DFT results

SiSn [I-4m2]
functional: revPBE
density of states N(E) averaged over approximately EF ± 0.2 eV: 0.399 states/eV per atom
mean Fermi speed: 12.46 10⁵ m/s

lonsdaleite-type Sn, biaxially strained by -3% in the (11-20) plane, cell otherwise fixed
functional: DFT-PBEsol
density of states N(E) averaged over approximately EF ± 0.2 eV: 0.049 states/eV per atom
E_strain: 21.46 meV atom⁻¹
average in-plane stress (tensile positive): -3.494 GPa

rhombohedral In3Ga2Sb5 (indium gallium antimonide) [R3m, rhombohedral], biaxially strained by -3% in the (0001) plane, cell otherwise fixed
functional: DFT (LDA)
density of states N(E) averaged over approximately EF ± 0.2 eV: 0.025 states/eV per atom
E_strain: 22.27 meV atom⁻¹
average in-plane stress (tensile positive): -4.074 GPa

cubic Fe-Co-Cu-Pb compound FeCoCuPb [F-43m, cubic]
functional: DFT-PBE
remark: doubtful
density of states N(E) averaged over approximately EF ± 0.2 eV: 0.426 states/eV per atom
electron spin polarization in an energy window around EF: -8.24 %

rhombohedral Mo-Ru-Co compound Mo4RuCo [R-3m, rhombohedral]
functional: DFT-PBE
density of states N(E) averaged over approximately EF ± 0.2 eV: 1.404 states/eV per atom

trigonal Ag-Cu-In compound AgCuIn [P3m1, trigonal]
functional: RPBE
density of states N(E) averaged over approximately EF ± 0.2 eV: 0.276 states/eV per atom
mean Fermi speed: 10.59 10⁵ m/s

tetragonal Ti2CN [P4/mmm, tetragonal], biaxially strained by +1.5% in the (100) plane, cell otherwise fixed
functional: LAK
density of states N(E) averaged over approximately EF ± 0.2 eV: 0.310 states/eV per atom
mean Fermi speed: 6.223 10⁵ m/s

tetragonal La2ScBiO6 (lanthanum scandium bismuth oxide) [P4/mmm, tetragonal], under 3 GPa
functional: revPBE
density of states N(E) averaged over approximately EF ± 0.2 eV: 0.457 states/eV per atom

Ge-IV
functional: GFN1-xTB (tight binding)
density of states N(E) averaged over approximately EF ± 0.2 eV: 0.168 states/eV per atom
E − E_lonsdaleite: 129.8 meV atom⁻¹

rhombohedral ReSTe [R3m, rhombohedral]
functional: optB88-vdW
density of states N(E) averaged over approximately EF ± 0.2 eV: 0.875 states/eV per atom
mean Fermi speed: 2.676 10⁵ m/s

NbMoS4, sheet
functional: WC
density of states N(E) averaged over approximately EF ± 0.2 eV: 0.485 states/eV per atom

hexagonal Li-Bi compound Li3Bi [P63/mmc, hexagonal]
functional: DFT-r2SCAN
remark: doubtful: the average over energy may be far from the value at the Fermi level itself, and can even change the other way
density of states N(E) averaged over approximately EF ± 0.2 eV: 0.125 states/eV per atom

cubic Li-Rh-Sc compound LiRhSc2 [Fm-3m, cubic]
functional: DFT-r2SCAN
density of states N(E) averaged over approximately EF ± 0.2 eV: 0.603 states/eV per atom
mean Fermi speed: 4.128 10⁵ m/s
GH: 27.64 GPa
modulus of elasticity (Hill average): 75.21 GPa
elastic stiffness coefficient c11: 145.9 GPa
elastic stiffness coefficient c12: 62.19 GPa

cubic VFeCoGe (vanadium iron cobalt germanide) [F-43m, cubic], -1.5% strain applied along the [111] axis
functional: DFT-PBE
density of states N(E) averaged over approximately EF ± 0.2 eV: 0.501 states/eV per atom
mean Fermi speed: 1.928 10⁵ m/s
electron spin polarization in an energy window around EF: 83.38 %
maximum site-projected spin moment: 1.077 μ_B
E_strain: 2.594 meV atom⁻¹
uniaxial stress (tension positive): -4.517 GPa

orthorhombic Ta-Nb-Ru-Co compound TaNbRu2Co2 [Imm2, orthorhombic], under uniaxial strain of -1.5% in the [010] direction, other dimensions fixed
functional: DFT-PBEsol
density of states N(E) averaged over approximately EF ± 0.2 eV: 1.321 states/eV per atom
E_strain: 4.475 meV atom⁻¹
uniaxial stress (tension positive): -6.851 GPa

L12 TaCo3 [Pm-3m], +3% biaxial strain in the (111) plane
functional: RPBE
density of states N(E) averaged over approximately EF ± 0.2 eV: 1.000 states/eV per atom
mean Fermi speed: 2.443 10⁵ m/s

tetragonal Ca2Pb3Si3 (calcium lead silicide) [P-4m2, tetragonal]
functional: PW91
density of states N(E) averaged over approximately EF ± 0.2 eV: 0.369 states/eV per atom

hexagonal Li-Au-Ag-Sn compound Li2AuAgSn2 [P-6m2, hexagonal]
functional: RPBE+D3
density of states N(E) averaged over approximately EF ± 0.2 eV: 0.284 states/eV per atom

tetragonal Mn-Co-Ni compound Mn2Co5Ni [P4/mmm, tetragonal]
functional: LAK
density of states N(E) averaged over approximately EF ± 0.2 eV: 0.773 states/eV per atom
electron spin polarization in an energy window around EF: -62.00 %
maximum site-projected spin moment: 3.256 μ_B

orthorhombic Ag-Cu-Sn compound Ag5CuSn2 [Pmm2, orthorhombic], +1.5% strain applied along the [100] axis
functional: DFT-PBE
density of states N(E) averaged over approximately EF ± 0.2 eV: 0.258 states/eV per atom
E_strain: 1.385 meV atom⁻¹
uniaxial stress (tension positive): 1.132 GPa

hexagonal WHfS2Te2 [P-6m2, hexagonal]
functional: rev-vdW-DF2
density of states N(E) averaged over approximately EF ± 0.2 eV: 0.538 states/eV per atom

tetragonal WCrN (tungsten chromium nitride) [P4/nmm, tetragonal]
functional: DFT-PBE
density of states N(E) averaged over approximately EF ± 0.2 eV: 0.521 states/eV per atom

trigonal TiS2 (titanium sulfide) [P-3m1, trigonal], under biaxial strain of +1% in the (0001) plane
functional: DFT (LDA)
remark: doubtful
density of states N(E) averaged over approximately EF ± 0.2 eV: 0.191 states/eV per atom

beta-MnO2 [P42/mnm], -1.5% biaxial strain in the (100) plane
functional: DFT-PBE
density of states N(E) averaged over approximately EF ± 0.2 eV: 0.176 states/eV per atom
maximum site-projected spin moment: 2.486 μ_B
E_strain: 2.427 meV atom⁻¹
average in-plane stress (tensile positive): -2.959 GPa
observed: unstrained MnO2 (P42/mnm): ordered moment 2.34 μB (for Mn)